Simulation summary

Formula & Space group & Case & experimental value & Theory & Result \\
\hline
Li$_{2}$FeAlO$_{4}$ & I-4 & - & - & r2SCAN+U & modulus of rigidity 48 GPa; Young's modulus 122 GPa \\
Na$_{2}$CuSbSe$_{4}$ & I-4 & - & - & DFT-HSE06 & calculated band gap E$_{g}$ 1.5 eV \\
Na$_{9}$CaZr$_{24}$N$_{36}$ & P2 & - & - & DFT-r2SCAN & B$_{0}$ 134 GPa \\
Sr$_{2}$HfSe$_{4}$ & Pbam & - & - & r2SCAN+rVV10 & formation energy from the elements -2.0 eV per atom \\
ThSi & I4$_{1}$/amd & - & ThSi (Pnma): volume = 24.08 Å³/atom (diffraction) & revTPSS & volume 24 Å³ per atom \\
Cs-I(100) surface & - & - & Cs (Im-3m): work function = 1.96 eV & r2SCAN+rVV10 & WF 2.0 eV \\
Ba$_{5}$As$_{3}$O & I4/mcm & - & - & r2SCAN+rVV10 & B$_{0}$ 34 GPa \\
cubic Zn$_{3}$N$_{2}$ & - & no spin & - & DFT-r2SCAN & volume 11 Å³ per atom \\